First-principles data

compound  space group  case  method  remark  result  expt.
Pt3Zn2Al  Cmmm, no. 65  -  PET-OMat-S (machine-learned potential)  -  average volume per atom 14.7 Å^3/atom  -
PtAgCu  P3m1, no. 156  -  DFT-LDA  -  electronic density of states near the Fermi level (within about 0.2 eV) 0.340 states/eV per atom; Fermi velocity averaged over the Fermi surface 8.785 10⁵ m/s  -
niobium monosulfide (NbS)  P-6m2, no. 187  -  HSE  -  electronic density of states near the Fermi level (within about 0.2 eV) 0.485 states/eV per atom; Fermi velocity averaged over the Fermi surface 7.429 10⁵ m/s  -
1T-silicon ditelluride  -  uniaxial [11-20] strain of +1%  r²SCAN  doubtful  electronic density of states near the Fermi level (within about 0.2 eV) 0.390 states/eV per atom  -
InTe  R-3m  -2.4% biaxial strain in the (0001) plane  PBE0  -  computed smallest direct gap 1.987 eV  unstrained InTe (tetragonal TlSe-type, I4/mcm): band gap 0.4 eV (77 K, scanning tunnelling spectroscopy)
RbO2Cl  Cmcm, no. 63  (001) plane strained biaxially by +1%, remaining dimensions unchanged  r2SCAN+D4  -  total (electronic + ionic) dielectric constant 5.5  -
RhCuAg4  Pmmm, no. 47  -  GGA-PBEsol  -  lowest optical-branch frequency at the BZ center (negative for an imaginary mode) 57.13 cm-1  -
SrPtPdZn  R3m  -  MACE-MPA-0 (machine-learned potential)  without LO-TO splitting  highest optical phonon frequency at Γ 178 cm-1  -